First-principles data

Within Boltzmann equation in the hybrid HSE06, La2Pd2O7 (Fd-3m) (temperature: 300) is found to have a mean phonon thermal conductivity at 300 K from Boltzmann transport with the HSE06 hybrid functional of 9.12 W m⁻¹ K⁻¹, a phonon thermal conductivity κph in the direction where it is lowest, from the Boltzmann equation with HSE06 at 300 K of 9.12 W m⁻¹ K⁻¹, a ratio of maximum to minimum directional lattice thermal conductivity at 300 K from the Boltzmann transport equation with HSE06 of 1.00, a mean relative phonon linewidth at 300 K (BTE, HSE06) of 1.50 % and a wave-like tunneling fraction of κL at 300 K from the Boltzmann transport equation with HSE06 of 6.03 %.
YMoO3 (Pnma) (temperature: 300) was studied in Boltzmann equation in the hybrid HSE06 (remark: without scattering by spins), where its mean phonon thermal conductivity at 300 K from Boltzmann transport with the HSE06 hybrid functional equals 2.46 W m⁻¹ K⁻¹, its phonon thermal conductivity κph in the direction where it is lowest, from the Boltzmann equation with HSE06 at 300 K equals 2.08 W m⁻¹ K⁻¹ and its ratio of maximum to minimum directional lattice thermal conductivity at 300 K from the Boltzmann transport equation with HSE06 equals 1.50.
Experimentally, CuGaS2 (I-42d) has a thermal conductivity of 9.3 W/(m K) (295 K). chalcopyrite copper gallium disulfide (temperature: 300) was studied in Boltzmann equation in the hybrid HSE06, where its mean phonon thermal conductivity at 300 K from Boltzmann transport with the HSE06 hybrid functional equals 9.39 W m⁻¹ K⁻¹, its phonon thermal conductivity κph in the direction where it is lowest, from the Boltzmann equation with HSE06 at 300 K equals 8.99 W m⁻¹ K⁻¹, its ratio of maximum to minimum directional lattice thermal conductivity at 300 K from the Boltzmann transport equation with HSE06 equals 1.13 and its mean relative phonon linewidth at 300 K (BTE, HSE06) equals 3.26 %.
AgCu2PS4 (Pmn2_1) (temperature: 300) was studied in Boltzmann equation in the hybrid HSE06, where its mean phonon thermal conductivity at 300 K from Boltzmann transport with the HSE06 hybrid functional equals 1.14 W m⁻¹ K⁻¹, its phonon thermal conductivity κph in the direction where it is lowest, from the Boltzmann equation with HSE06 at 300 K equals 1.07 W m⁻¹ K⁻¹, its ratio of maximum to minimum directional lattice thermal conductivity at 300 K from the Boltzmann transport equation with HSE06 equals 1.10 and its mean relative phonon linewidth at 300 K (BTE, HSE06) equals 5.45 %.
Within Boltzmann equation in the hybrid HSE06, chalcopyrite silver aluminum diselenide (temperature: 300) is found to have a mean phonon thermal conductivity at 300 K from Boltzmann transport with the HSE06 hybrid functional of 1.16 W m⁻¹ K⁻¹, a phonon thermal conductivity κph in the direction where it is lowest, from the Boltzmann equation with HSE06 at 300 K of 1.04 W m⁻¹ K⁻¹, a ratio of maximum to minimum directional lattice thermal conductivity at 300 K from the Boltzmann transport equation with HSE06 of 1.18, a mean relative phonon linewidth at 300 K (BTE, HSE06) of 3.89 % and a wave-like tunneling fraction of κL at 300 K from the Boltzmann transport equation with HSE06 of 10.04 %.
Within Boltzmann equation in the hybrid HSE06, thortveitite-type indium pyrosilicate (temperature: 300) is found to have a mean phonon thermal conductivity at 300 K from Boltzmann transport with the HSE06 hybrid functional of 9.00 W m⁻¹ K⁻¹, a phonon thermal conductivity κph in the direction where it is lowest, from the Boltzmann equation with HSE06 at 300 K of 7.93 W m⁻¹ K⁻¹, a ratio of maximum to minimum directional lattice thermal conductivity at 300 K from the Boltzmann transport equation with HSE06 of 1.34, a mean relative phonon linewidth at 300 K (BTE, HSE06) of 1.64 % and a wave-like tunneling fraction of κL at 300 K from the Boltzmann transport equation with HSE06 of 2.91 %.
Measurements on GaN (P63mc) find a thermal conductivity of 210 W/(m K) (hexagonal). wurtzite gallium(III) nitride (temperature: 300) was studied in Boltzmann equation in the hybrid HSE06, where its mean phonon thermal conductivity at 300 K from Boltzmann transport with the HSE06 hybrid functional equals 235.04 W m⁻¹ K⁻¹, its phonon thermal conductivity κph in the direction where it is lowest, from the Boltzmann equation with HSE06 at 300 K equals 231.75 W m⁻¹ K⁻¹, its ratio of maximum to minimum directional lattice thermal conductivity at 300 K from the Boltzmann transport equation with HSE06 equals 1.02, its mean relative phonon linewidth at 300 K (BTE, HSE06) equals 0.18 % and its wave-like tunneling fraction of κL at 300 K from the Boltzmann transport equation with HSE06 equals 0.02 %.
In the lab, CaMgSiO4 (Pnma) shows a thermal conductivity of 3.19 W/(m K) (monticellite, 298 K). monticellite (CaMgSiO4) (Pnma) (temperature: 300) was studied in Boltzmann equation in the hybrid HSE06, where its mean phonon thermal conductivity at 300 K from Boltzmann transport with the HSE06 hybrid functional equals 5.97 W m⁻¹ K⁻¹, its phonon thermal conductivity κph in the direction where it is lowest, from the Boltzmann equation with HSE06 at 300 K equals 4.44 W m⁻¹ K⁻¹, its ratio of maximum to minimum directional lattice thermal conductivity at 300 K from the Boltzmann transport equation with HSE06 equals 1.52, its mean relative phonon linewidth at 300 K (BTE, HSE06) equals 1.74 % and its wave-like tunneling fraction of κL at 300 K from the Boltzmann transport equation with HSE06 equals 7.37 %.
Within Boltzmann equation in the hybrid HSE06, Gd3CuO6 (P-1) (temperature: 300, grain: 20) (remark: without scattering by spins) is found to have a mean phonon thermal conductivity at 300 K from Boltzmann transport with the HSE06 hybrid functional of 3.42 W m⁻¹ K⁻¹, a phonon thermal conductivity κph in the direction where it is lowest, from the Boltzmann equation with HSE06 at 300 K of 2.92 W m⁻¹ K⁻¹, a ratio of maximum to minimum directional lattice thermal conductivity at 300 K from the Boltzmann transport equation with HSE06 of 1.33 and a HSE06 mean lattice thermal conductivity κ_lat at 300 K including boundary scattering in 20 nm grains of 1.99 W m⁻¹ K⁻¹.
Cu2ZnGeTe3S (Cm) (temperature: 300) was studied in Boltzmann equation in the hybrid HSE06, where its mean phonon thermal conductivity at 300 K from Boltzmann transport with the HSE06 hybrid functional equals 5.49 W m⁻¹ K⁻¹, its phonon thermal conductivity κph in the direction where it is lowest, from the Boltzmann equation with HSE06 at 300 K equals 4.79 W m⁻¹ K⁻¹, its ratio of maximum to minimum directional lattice thermal conductivity at 300 K from the Boltzmann transport equation with HSE06 equals 1.24, its mean relative phonon linewidth at 300 K (BTE, HSE06) equals 1.72 % and its wave-like tunneling fraction of κL at 300 K from the Boltzmann transport equation with HSE06 equals 1.43 %.
CaAu2O4 (I4_1/a) (temperature: 300) was studied in Boltzmann equation in the hybrid HSE06, where its mean phonon thermal conductivity at 300 K from Boltzmann transport with the HSE06 hybrid functional equals 9.38 W m⁻¹ K⁻¹, its phonon thermal conductivity κph in the direction where it is lowest, from the Boltzmann equation with HSE06 at 300 K equals 9.02 W m⁻¹ K⁻¹, its ratio of maximum to minimum directional lattice thermal conductivity at 300 K from the Boltzmann transport equation with HSE06 equals 1.12, its mean relative phonon linewidth at 300 K (BTE, HSE06) equals 1.32 % and its wave-like tunneling fraction of κL at 300 K from the Boltzmann transport equation with HSE06 equals 2.35 %.
Within Boltzmann equation in the hybrid HSE06, Sr2ZnAsN (P2_1/m) (temperature: 300) is found to have a mean phonon thermal conductivity at 300 K from Boltzmann transport with the HSE06 hybrid functional of 3.43 W m⁻¹ K⁻¹, a phonon thermal conductivity κph in the direction where it is lowest, from the Boltzmann equation with HSE06 at 300 K of 2.33 W m⁻¹ K⁻¹, a ratio of maximum to minimum directional lattice thermal conductivity at 300 K from the Boltzmann transport equation with HSE06 of 2.00, a mean relative phonon linewidth at 300 K (BTE, HSE06) of 1.73 % and a wave-like tunneling fraction of κL at 300 K from the Boltzmann transport equation with HSE06 of 3.71 %.
Within Boltzmann equation in the hybrid HSE06+D3, V3SCl7 (P3m1) (temperature: 300) (remark: without scattering by spins) is found to have a mean phonon thermal conductivity at 300 K from Boltzmann transport with the HSE06 hybrid functional of 4.28 W m⁻¹ K⁻¹, a phonon thermal conductivity κph in the direction where it is lowest, from the Boltzmann equation with HSE06 at 300 K of 1.61 W m⁻¹ K⁻¹ and a ratio of maximum to minimum directional lattice thermal conductivity at 300 K from the Boltzmann transport equation with HSE06 of 3.50.
Within Boltzmann equation in the hybrid HSE06, kesterite Ag2ZnGeS4 (I-4) (temperature: 300) is found to have a mean phonon thermal conductivity at 300 K from Boltzmann transport with the HSE06 hybrid functional of 1.10 W m⁻¹ K⁻¹, a phonon thermal conductivity κph in the direction where it is lowest, from the Boltzmann equation with HSE06 at 300 K of 1.03 W m⁻¹ K⁻¹, a ratio of maximum to minimum directional lattice thermal conductivity at 300 K from the Boltzmann transport equation with HSE06 of 1.11, a mean relative phonon linewidth at 300 K (BTE, HSE06) of 3.96 % and a wave-like tunneling fraction of κL at 300 K from the Boltzmann transport equation with HSE06 of 10.29 %.
Mn3TeO6 (R-3) (temperature: 300) was studied in Boltzmann equation in the hybrid HSE06 (remark: without scattering by spins), where its mean phonon thermal conductivity at 300 K from Boltzmann transport with the HSE06 hybrid functional equals 3.33 W m⁻¹ K⁻¹, its phonon thermal conductivity κph in the direction where it is lowest, from the Boltzmann equation with HSE06 at 300 K equals 3.15 W m⁻¹ K⁻¹ and its ratio of maximum to minimum directional lattice thermal conductivity at 300 K from the Boltzmann transport equation with HSE06 equals 1.08.
Within Boltzmann equation in the hybrid HSE06+D3, Si2Te (Cmcm) (temperature: 300) (remark: without scattering by electrons) is found to have a mean phonon thermal conductivity at 300 K from Boltzmann transport with the HSE06 hybrid functional of 12.17 W m⁻¹ K⁻¹, a phonon thermal conductivity κph in the direction where it is lowest, from the Boltzmann equation with HSE06 at 300 K of 1.20 W m⁻¹ K⁻¹ and a ratio of maximum to minimum directional lattice thermal conductivity at 300 K from the Boltzmann transport equation with HSE06 of 19.61.
Within Boltzmann equation in the hybrid HSE06, Mg2HgZn2Se5 (I-4m2) (temperature: 300) is found to have a mean phonon thermal conductivity at 300 K from Boltzmann transport with the HSE06 hybrid functional of 3.05 W m⁻¹ K⁻¹, a phonon thermal conductivity κph in the direction where it is lowest, from the Boltzmann equation with HSE06 at 300 K of 1.30 W m⁻¹ K⁻¹, a ratio of maximum to minimum directional lattice thermal conductivity at 300 K from the Boltzmann transport equation with HSE06 of 3.02, a mean relative phonon linewidth at 300 K (BTE, HSE06) of 2.30 % and a wave-like tunneling fraction of κL at 300 K from the Boltzmann transport equation with HSE06 of 4.00 %.
SrFe2OS2 (Pmmn) (temperature: 300) was studied in Boltzmann equation in the hybrid HSE06 (remark: without scattering by spins), where its mean phonon thermal conductivity at 300 K from Boltzmann transport with the HSE06 hybrid functional equals 2.91 W m⁻¹ K⁻¹, its phonon thermal conductivity κph in the direction where it is lowest, from the Boltzmann equation with HSE06 at 300 K equals 2.28 W m⁻¹ K⁻¹ and its ratio of maximum to minimum directional lattice thermal conductivity at 300 K from the Boltzmann transport equation with HSE06 equals 1.52.
In experiments on Cu2O (Pn-3m), the thermal conductivity is 0.0544 W/(cm K) (296.6 K, 99.9% pure, crystals with polycrystalline interface). Within Boltzmann equation in the hybrid HSE06, Cu2O (Pn-3m) (temperature: 300) is found to have a mean phonon thermal conductivity at 300 K from Boltzmann transport with the HSE06 hybrid functional of 8.02 W m⁻¹ K⁻¹, a phonon thermal conductivity κph in the direction where it is lowest, from the Boltzmann equation with HSE06 at 300 K of 8.02 W m⁻¹ K⁻¹, a ratio of maximum to minimum directional lattice thermal conductivity at 300 K from the Boltzmann transport equation with HSE06 of 1.00, a mean relative phonon linewidth at 300 K (BTE, HSE06) of 1.25 % and a wave-like tunneling fraction of κL at 300 K from the Boltzmann transport equation with HSE06 of 1.99 %.
Cd4TeSe3 (R3m) (temperature: 300) was studied in Boltzmann equation in the hybrid HSE06, where its mean phonon thermal conductivity at 300 K from Boltzmann transport with the HSE06 hybrid functional equals 5.45 W m⁻¹ K⁻¹, its phonon thermal conductivity κph in the direction where it is lowest, from the Boltzmann equation with HSE06 at 300 K equals 4.91 W m⁻¹ K⁻¹, its ratio of maximum to minimum directional lattice thermal conductivity at 300 K from the Boltzmann transport equation with HSE06 equals 1.17, its mean relative phonon linewidth at 300 K (BTE, HSE06) equals 2.80 % and its wave-like tunneling fraction of κL at 300 K from the Boltzmann transport equation with HSE06 equals 2.00 %.
CrZrO4 (C2/c) (temperature: 300) was studied in Boltzmann equation in the hybrid HSE06 (remark: without scattering by spins), where its mean phonon thermal conductivity at 300 K from Boltzmann transport with the HSE06 hybrid functional equals 6.71 W m⁻¹ K⁻¹, its phonon thermal conductivity κph in the direction where it is lowest, from the Boltzmann equation with HSE06 at 300 K equals 5.15 W m⁻¹ K⁻¹ and its ratio of maximum to minimum directional lattice thermal conductivity at 300 K from the Boltzmann transport equation with HSE06 equals 1.60.
Ag2ZnSiO4 (Pc) (temperature: 300) was studied in Boltzmann equation in the hybrid HSE06, where its mean phonon thermal conductivity at 300 K from Boltzmann transport with the HSE06 hybrid functional equals 1.01 W m⁻¹ K⁻¹, its phonon thermal conductivity κph in the direction where it is lowest, from the Boltzmann equation with HSE06 at 300 K equals 0.93 W m⁻¹ K⁻¹, its ratio of maximum to minimum directional lattice thermal conductivity at 300 K from the Boltzmann transport equation with HSE06 equals 1.17, its mean relative phonon linewidth at 300 K (BTE, HSE06) equals 6.98 % and its wave-like tunneling fraction of κL at 300 K from the Boltzmann transport equation with HSE06 equals 28.04 %.
Within Boltzmann equation in the hybrid HSE06, calcium tellurite (CaTeO3) (P2_1) (temperature: 300) is found to have a mean phonon thermal conductivity at 300 K from Boltzmann transport with the HSE06 hybrid functional of 0.945 W m⁻¹ K⁻¹, a phonon thermal conductivity κph in the direction where it is lowest, from the Boltzmann equation with HSE06 at 300 K of 0.61 W m⁻¹ K⁻¹, a ratio of maximum to minimum directional lattice thermal conductivity at 300 K from the Boltzmann transport equation with HSE06 of 1.87, a mean relative phonon linewidth at 300 K (BTE, HSE06) of 7.33 % and a wave-like tunneling fraction of κL at 300 K from the Boltzmann transport equation with HSE06 of 43.02 %.